First-principles data

compound; space group; system; method; remark; calculated band gap [eV]; measured
RbNbCl6(11-20); R-3, rhombohedral; film thickness 14.1 Å; DFT-HSE06; -; 3.38; -
ZnSiSb2(110); I-42d, tetragonal; film thickness 6.4 Å; r2SCAN+D4; -; 0.00; -
CaPtH4; -; (001)-oriented film, ≈10-Å-thick layer with the outermost H substituted by Cl, indices in the ordered crystal's lattice basis; DFT-HSE06; -; 0.00; -
ScHf3Te8; C2/m, monoclinic; -; HISS; -; 0.00; -
wurtzite InAs; P63mc; -; DFT-r2SCAN; doubtful: the gap is so narrow that the bands may be crossed or inverted; 0.14; InAs (wurtzite, P63mc): band gap = 0.44 eV (nanostructure, 300 K, polarized photocurrent spectroscopy)
YFePdSi2(100); I-4m2, tetragonal; film thickness 5.9 Å; DFT-HSE06; -; 0.00; -
Ca3TaN3(001); Cmcm, orthorhombic; film thickness 7.6 Å; BLYP; -; 0.24; -
ZrS2; R-3m; sheet, 2 layers; r2SCAN+D3(BJ); -; 1.40; bulk ZrS2 (1T octahedral layered, P-3m1): band gap = 1.68 eV
Ni2AgCuAl6(11-20); P3m1, trigonal; film thickness 6.2 Å; DFT-HSE06; -; 0.00; -
PbZrSe3; Pnma, orthorhombic; -; sX-LDA; -; 1.27; -
YNb2B6; -; (10-10)-oriented film, approximately 14 Å in thickness, {11-20}-oriented with respect to the parent hexagonal axes; DFT-HSE06; -; 0.00; -
Ti4Rh4AsP3; P-43m, cubic; -; DFT-PBEsol; -; 0.81; -
Sc2Ga3AlN6(100); C2/m, monoclinic; film thickness 13.6 Å; DFT-HSE06; -; 2.15; -
InCrO3; Pnma; -; DFT-HSE06; not the ground state; 2.80; -
WRu3; I4/mmm, tetragonal; -; DFT-r2SCAN; -; 0.00; -
Ti5CN4(110); I4/mmm, tetragonal; film thickness 4.2 Å; r2SCAN+rVV10; -; 0.00; -
Mg2NiAg(110); Fm-3m, cubic; film thickness 4.5 Å; HLE17; -; 0.00; -
MgTe; R-3m; -; PBEsol+D3(BJ); -; 2.01; MgTe (phase not stated): band gap = 3.49 eV
KRh2P2; I4/mmm, tetragonal; -; DFT-HSE06; -; 0.00; -
Au3Cu(100); I4/mmm, tetragonal; film thickness 7.9 Å; DFT-HSE06; -; 0.00; bulk Au3Cu (ordered L1_2, Pm-3m): band gap = 0 eV (metallic, no gap)
In2Al3P3As2; Cm; (010) surface, 8.1 Å film; HISS+SOC; -; 2.24; -
germanium carbide; P2/m, monoclinic; 2D sheet, layer count 1; OFR2; -; 0.00; -
Zr3VIn2C2; P3m1, trigonal; -; DFT-HSE06; -; 0.00; -
calcium tungstate; P2/c, monoclinic; -; DFT-HSE06; -; 4.86; -
Hf2AlSi2(100); Immm, orthorhombic; film thickness 7.7 Å; HISS; -; 0.00; -
Hf2NiCu3Ga2(11-20); P3m1, trigonal; film thickness 6.2 Å; DFT-PBEsol; -; 0.00; -
ordered AlP0.4Sb0.6(100); I-4m2, tetragonal; film thickness 8.3 Å; DFT-PBEsol; -; 0.56; -
Al2SiTe; I-42d, tetragonal; -; DFT-HSE06; -; 1.62; -
TiNbCAs(11-20); P-3m1, trigonal; film thickness 8.1 Å; MS0; -; 0.00; -
Hf2IrCo2; -; (100)-oriented film, ≈10-Å-thick layer with the outermost Co substituted by Fe, indices in the ordered crystal's lattice basis; DFT-HSE06; -; 0.00; -
MgZn2SSe2(11-20); P3m1, trigonal; film thickness 8.0 Å; HSEsol; -; 3.22; -
ZrNbNiP; P21/m; -; HISS; -; 0.00; -